## senarmontite (Sb$_2$O$_3$)
MS2 results
calculated lowest direct bandgap: 3.53 eV
expt.: Sb2O3 (Pccn): band gap = 3.32 eV (powder, UV-Vis diffuse reflectance)

## O'3-NaNiO$_2$ (space group C2/m)
PBE+U results
calculated lowest direct bandgap: 0.56 eV

## BaNd2ZnO5 (space group I4/mcm)
r2SCAN0 results
remark: 4f levels left out
calculated lowest direct bandgap: 5.83 eV

## orthorhombic InVO$_4$
revPBE results
calculated lowest direct bandgap: 3.00 eV

## Er$_2$CdS$_4$ spinel, at the r²SCAN equilibrium geometry
PBE0 results
remark: 4f levels left out
calculated lowest direct bandgap: 2.78 eV
expt.: optical gap = 1.8 eV (spinel, approximate, optical absorption)

## Na$_2$ZnGe$_2$S$_6$ (space group Cc)
r2SCANh results
calculated lowest direct bandgap: 3.50 eV
expt.: band gap = 3.25 eV

## Ni$_3$V$_2$O$_8$ (space group Cmce)
B3LYP results
calculated lowest direct bandgap: 4.20 eV
expt.: band gap = 2.29 eV (Kagome staircase, single crystal, 300 K, optical absorption)

## Cs$_2$NaBiCl$_6$ (space group Fm-3m), lattice parameters and atomic positions from r2SCAN+rVV10
PBE0 results
calculated lowest direct bandgap: 5.58 eV

## La$_3$LuSe$_6$ (space group Pnnm), lattice parameters and atomic positions from r2SCAN+rVV10
HISS results
calculated lowest direct bandgap: 1.28 eV
expt.: band gap = 1.26 eV (powder, diffuse reflectance)

## orthorhombic SiSe2 (space group Ibam), on the r2SCAN+rVV10 structure
HSE06 results
calculated lowest direct bandgap: 2.85 eV

## beta-RuP$_4$ (space group P-1), at the r²SCAN equilibrium geometry
LC-ωPBE results
calculated lowest direct bandgap: 6.83 eV
expt.: band gap = 0.64 eV (h, triclinic, powder, 400 to 550 K, thermal gap, twice the resistivity activation energy, resistivity vs temperature)

## KY(TeO$_3$)$_2$ (space group Pnma)
r2SCANh results
calculated lowest direct bandgap: 4.18 eV

## thio-LISICON Li$_4$GeS$_4$
vdW-DF2 results
calculated lowest direct bandgap: 2.24 eV
expt.: band gap = 4.13 eV (orthorhombic)

## AgBiP$_2$S$_6$ (space group P-1), lattice parameters and atomic positions from r2SCAN+rVV10
G₀W₀@r2SCAN results
calculated lowest direct bandgap: 2.31 eV
expt.: band gap = 1.7 eV (powder, 295 K, diffuse reflectance)

## CsGdCdSe$_3$ (space group Cmcm), lattice parameters and atomic positions from r2SCAN+rVV10
PBE0 results
calculated lowest direct bandgap: 3.76 eV
expt.: band gap = 2.54 eV (single crystal, (001) face)

## Ag$_2$MoI$_4$O$_{14}$ (space group C2/c)
HSE06, corrected for spin-orbit coupling results
calculated lowest direct bandgap: 3.63 eV

## Ba$_2$V$_4$Te$_3$O$_{18}$ (space group C2/c)
r2SCAN+D3 results
calculated lowest direct bandgap: 3.21 eV

## zincblende CdS (space group F-43m)
SCAN results
calculated lowest direct bandgap: 1.48 eV
expt.: band gap = 2.4 eV (sphalerite)

## Ag$_2$Nb(S$_2$)(P$_2$S$_6$) (space group Pnma), at the r²SCAN equilibrium geometry
G₀W₀@HSE06 results
calculated lowest direct bandgap: 3.21 eV

## Ba2TiGe2O8 (space group Cmm2)
HSE06 results
calculated lowest direct bandgap: 5.68 eV

## rocksalt YbS
HSE06+D3 results
calculated lowest direct bandgap: 0.96 eV

## BaZnOS (space group Cmcm), at the r²SCAN equilibrium geometry
CAM-B3LYP results
calculated lowest direct bandgap: 6.61 eV

## rocksalt KF, at the r²SCAN equilibrium geometry
DD-r2SCANH results
calculated lowest direct bandgap: 12.16 eV
expt.: band gap = 11.0 eV

## α-SrTa$_2$O$_6$, at the r²SCAN equilibrium geometry
HISS results
calculated lowest direct bandgap: 5.66 eV
expt.: band gap = 4.4 eV (orthorhombic)